DFT results

Q: What does HSE06 give for Sc3Pt2Rb3S10 (Cm, No. 8)?
A: The calculated E_g^dir is 2.34 eV.

Q: What does PBE give for BeCo2Ti (Fm-3m, No. 225)?
A: The net magnetic moment μ is 0.00 μ_B/atom.

Task: estimate the r²SCAN+rVV10 result for cesium hexachlorogermanate (Fm-3m, No. 225).
Answer: net magnetic moment μ 0.00 μ_B/atom

Experimentally, FeMn2SbO6 (ilmenite-type, Fe/Sb disordered, R-3) has a saturation moment per atom of 0.435 μB (ceramic, 10 K, SQUID magnetometry).
Q: What does PBE give for FeMn2SbO6 (R3, No. 146)?
A: The net magnetic moment μ is 0.50 μ_B/atom.

Task: estimate the r2SCAN result for Al2LuEuO6 (Pmc2_1, No. 26).
Answer: site magnetic moment (max.) 5.96 μ_B, saturation magnetization 0.69 T and energy by which FM order is favored over the best competing order 0.0 meV per magnetic atom

Q: What does HSE06 give for RePbO4Cl (P6_3/m, No. 176)?
A: The calculated E_g^dir is 4.21 eV.

Task: estimate the r2SCAN result for Zn3LiCsSe4 (R3m, No. 160).
Answer: volume 24.6 A^3/atom

Task: estimate the r2SCAN result for TaLa3As5 (P6_3/m, No. 176) (nonmagnetic calculation).
Answer: calculated density 7.59 g/cm3, cohesive energy per atom 5.13 eV atom⁻¹ and density of states at the Fermi level 0.20 per eV per atom

Q: What does r2SCAN give for gallium ferrite (Cm, No. 8)?
A: The magnetization allowing for noncollinear spins is 0.00 T and the stabilisation of the most favourable collinear or non-collinear magnetic structure with respect to FM is 260 meV per magnetic atom.

In the lab, CoCl2·2H2O (C2/m) shows a volume of 12.02 Å³/atom (5 K, diffraction).
Task: estimate the r²SCAN+U+rVV10 result for CoCl2·2H2O (C2/m, No. 12).
Answer: volume 11.8 A^3/atom

Q: What does r²SCAN+rVV10 give for Rb2AlF5 (P4/mmm)?
A: The calculated density is 3.46 g/cm3, the energy relative to competing phases is 3 meV atom⁻¹ and the cohesive energy per atom is 4.78 eV atom⁻¹.

Task: estimate the r²SCAN+U result for Sr2V3O8(OH) (P21/m).
Answer: site magnetic moment (max.) 1.50 μ_B, saturation magnetization 0.00 T and energy by which FM order is favored over the best competing order -12 meV per magnetic atom